DFT results

Within DFT-PBE, CaMgCuS3 (P-6, no. 174) (+3% uniaxial strain along [0001]) is found to have a volume of 21 Å^3/atom.
Within PET-OMat-S (machine-learned potential), Y3Sc2InN6 (Cm, no. 8) is found to have a G_H of 105.5 GPa and an isotropic Young's modulus in the Voigt–Reuss–Hill (VRH) scheme of 261.2 GPa.
Within PET-OMat-S+D3(BJ) (machine-learned potential), Rb2SnO2 (P212121, no. 19) (-0.5% biaxial strain in the (001) plane) (remark: without LO-TO splitting) is found to have a highest optical phonon frequency at Γ of 575 cm^-1.
InGaSc2N4 (P3m1, no. 156) was studied in PET-OMAD-S (machine-learned potential) (remark: without LO-TO splitting), where its highest optical phonon frequency at Γ equals 650 cm^-1.
Within DFT (r2SCAN), Nb2FeCo3 (P63/mmc) is found to have an a of 4.889 angstrom, a c lattice constant of 7.667 angstrom, a density of 8.757 g/cc and a mean nearest-neighbor separation of 2.496 angstrom.
SbAgSn2Al2 (P-6m2) was studied in DFT-PBEsol (remark: doubtful: the k-mesh, or the interpolation on it, may be too coarse), where its near-Fermi-level density of states (DOS, window half-width ≈ 0.2 eV) equals 0.383 states/eV per atom.
Within PET-OMat-S (machine-learned potential), CoPdSi2 (P21, no. 4) is found to have a K_0 of 182 GPa.
A sheet of GST124 (GeSb2Te4) (-0.75% biaxial strain in its plane) was studied in DFT-PBEsol (remark: doubtful), where its ionisation energy equals 4.5 eV.
GaLuO3 (R-3, no. 148) was studied in r²SCAN+D4 (remark: without LO-TO splitting), where its highest optical phonon frequency at Γ equals 671 cm^-1.
SrNiGe (Pnma) was studied in DFT-PBE, where its a equals 5.738 angstrom, its b equals 4.191 angstrom and its c lattice constant equals 11.40 angstrom. In experiments on SrNiGe (Pnma), a = 5.727, b = 4.174, c = 11.4 Å (orthorhombic anti-SnFCl type, 300 K, Pnma setting, X-ray diffraction, on the paper's own axes).
Within HSE06@PBE, MgZnO2 (Cm) (-1% biaxial strain in the (010) plane) is found to have a theoretical smallest valence-to-conduction band gap at the same k-point of 3.670 eV. In the lab, MgZnO2 (alloy, P63mc) shows a band gap of 4.5 eV (film).
Within r²SCAN+rVV10, WMoSe4 (P-6m2) (+1.2% biaxial strain in the (0001) plane) is found to have an E_strained − E_unstrained of 4.417 meV/atom and an average in-plane stress (tensile positive) of 2.762 GPa.
Within BLYP, IrNiGeSi (Pmc21, no. 26) is found to have a near-Fermi-level density of states (DOS, window half-width ≈ 0.2 eV) of 0.346 states/eV per atom.
MgCdNF (P3m1, no. 156) (on the lattice of MgZnNF) was studied in DFT (r2SCAN) (remark: doubtful), where its near-Fermi-level density of states (DOS, window half-width ≈ 0.2 eV) equals 0.069 states/eV per atom.
HfTi3O8 (C222, no. 21) (+2.25% uniaxial strain along [100], other dimensions held) was studied in DFT-PBEsol (remark: doubtful), where its harmonic mean of the directional hole effective masses equals 2.365 m0.
Pb4Ge5C (R3m) (on the lattice of Sn4Ge5C) was studied in DFT-PBEsol, where its mean nearest-neighbor separation equals 2.408 angstrom and its average of the 4 shortest interatomic distances from the Pb site equals 2.655 angstrom.
Within PET-MAD-S 1.6 (machine-learned potential), Y3InN4 (Pm-3m) is found to have a G_H of 114.5 GPa, an isotropic Young's modulus in the Voigt–Reuss–Hill (VRH) scheme of 276.8 GPa, a c11 of 309.7 GPa, a c12 of 82.51 GPa and a c44 of 115.1 GPa.
gallium selenide (GaSe) (P63/mmc, no. 194) (on the lattice of GaTe) was studied in r²SCAN+D4 (remark: without LO-TO splitting), where its highest optical phonon frequency at Γ equals 274 cm^-1. Experimentally, unstrained GaSe (ε, P-6m2) has a highest zone-centre phonon of 308 cm⁻¹ (298 K, A1' mode, Raman).
Within MEAM (force field), L11 NiCu (R-3m) (+1.5% uniaxial strain along [0001]) is found to have a volume of 11 Å^3/atom.
Ag2CuSn (P21/m, no. 11) was studied in PET-OMAD-S (machine-learned potential), where its frequency of the lowest Γ-point optical mode (negative values denote imaginary frequencies) equals 67.59 cm^-1.
GaAlSb2 (P3m1, no. 156) was studied in DFT-PBEsol, where its frequency of the lowest Γ-point optical mode (negative values denote imaginary frequencies) equals 40.04 cm^-1.
Within DFT (r2SCAN), Ga2CrO5 (Cmcm) is found to have a maximum site-projected spin moment of 2.060 μB.
Pd3Te (Fm-3m, no. 225) was studied in DFT-PBE (remark: doubtful: it includes the strain energy of another functional's geometry), where its E_f equals -0.1 eV/atom.
lead scandium tantalate (Pb2ScTaO6) (Pmm2, no. 25) was studied in rev-vdW-DF2, where its CBM effective mass equals 0.33 m0.